## Al2BAs3 [P3m1]
MACE-MPA-0 (machine-learned potential) results
average volume per atom: 20.5 Å³ per atom

## PtNiGe2 [Pmc21], +1% uniaxial strain along [100]
PBE results
average volume per atom: 15.3 Å³ per atom

## ordered Pt2Si0.5Ge2.5 [Imm2]
PBE results
average volume per atom: 22.5 Å³ per atom

## orthorhombic ZnGeN2 [Pna21]
PET-OMAD-S (machine-learned potential) results
average volume per atom: 11.3 Å³ per atom
experiment: volume = 11.40 Å³/atom (diffraction)

## L12 trinickel silicide
MS2 results
average volume per atom: 10.3 Å³ per atom

## Pb2CGe [Cm]
PET-MAD-S 1.6 (machine-learned potential) results
average volume per atom: 24.8 Å³ per atom

## Bi4NO4I [C2/m]
SevenNet-0 (machine-learned potential) results
average volume per atom: 19.6 Å³ per atom

## GeSi3O8 [C2], -1.6% uniaxial strain along [100]
rigid-ion Morse (force field) results
average volume per atom: 14.2 Å³ per atom

## BaCaPd2Si2 [Pmm2]
PET-MAD-S 1.6 (machine-learned potential) results
average volume per atom: 23.7 Å³ per atom

## intermetallic Li2AgSn [F-43m], external pressure of 5 GPa
PBEsol results
average volume per atom: 15.8 Å³ per atom
experiment: Li2AgSn (F-43m) at ambient pressure: volume = 17.58 Å³/atom (diffraction)

## niobium monophosphide (NbP) [I41md]
PBEsol results
average volume per atom: 15.5 Å³ per atom

## TaMoGeSi3 [Amm2]
PBEsol results
average volume per atom: 14.2 Å³ per atom

## HfTiN (hafnium titanium nitride) [Cmmm], biaxially strained by -3% in the (100) plane
PET-MAD-S 1.6 (machine-learned potential) results
average volume per atom: 13.2 Å³ per atom

## SnGe13 (tin germanide) [Cm], biaxially strained by -2% in the (010) plane
SevenNet-l3i5 (machine-learned potential) results
average volume per atom: 24.0 Å³ per atom

## HfZrNbN3 (hafnium zirconium niobium nitride) [I4mm]
MACE-MPA-0 (machine-learned potential) results
average volume per atom: 11.7 Å³ per atom

## SnReSe4 [P2/m]
LDA results
remark: doubtful
average volume per atom: 22.1 Å³ per atom

## Fe2Sb (iron antimonide) [P4/nmm]
PET-OMat-S (machine-learned potential) results
average volume per atom: 15.7 Å³ per atom

## TiZrGe (titanium zirconium germanide) [Cmcm], biaxially strained by +2.4% in the (001) plane
RPBE results
average volume per atom: 19.5 Å³ per atom

## HfSiP2I2 [Pm], at 0.5 GPa
rev-vdW-DF2 results
average volume per atom: 27.2 Å³ per atom

## HgBiO2 (mercury bismuth oxide) [P4mm]
PBE+D3(BJ) results
average volume per atom: 17.9 Å³ per atom

## Mn6PtNiN2 (manganese platinum nickel nitride) [P4/mmm], biaxially strained by +2.4% in the (001) plane
PET-OMat-S (machine-learned potential) results
average volume per atom: 12.2 Å³ per atom

## intermetallic NiAgAl2 [R3m]
EAM (force field) results
remark: doubtful: it relaxed to a cell whose proportions differ from the given one's by over 8%
average volume per atom: 15.5 Å³ per atom

## RuMn3Se8 (ruthenium manganese selenide) [R-3]
PET-OMat-S (machine-learned potential) results
average volume per atom: 16.8 Å³ per atom

## ordered In0.5Ga0.5P0.5Sb0.5 [R3m]
PBEsol results
average volume per atom: 26.9 Å³ per atom

## L12 YPt3 [Pm-3m]
PBEsol results
average volume per atom: 16.8 Å³ per atom
experiment: volume = 16.84 Å³/atom (diffraction)

## hexagonal PtSn
PET-OMAD-S (machine-learned potential) results
average volume per atom: 20.0 Å³ per atom
experiment: volume = 19.81 Å³/atom (diffraction)

## Pb6S3Se2Te [P2/m]
PET-OMat-S (machine-learned potential) results
average volume per atom: 29.5 Å³ per atom

## Li4CuF5 (lithium copper fluoride) [R-3m]
PBE results
average volume per atom: 9.0 Å³ per atom

## SrMnV2O8 (strontium manganese vanadium oxide) [P21/m]
PBE+U results
average volume per atom: 14.4 Å³ per atom

## ordered Hf0.25Zr0.75N [P4/mmm], biaxially strained by -1.2% in the (001) plane
PET-MAD-S 1.6 (machine-learned potential) results
average volume per atom: 11.8 Å³ per atom

## TiTaO4 (titanium tantalum oxide) [Cmmm], external pressure of 2.5 GPa
SevenNet-l3i5 (machine-learned potential) results
average volume per atom: 11.3 Å³ per atom

## intermetallic Fe2PtPd [Pmm2]
EAM (force field) results
average volume per atom: 12.9 Å³ per atom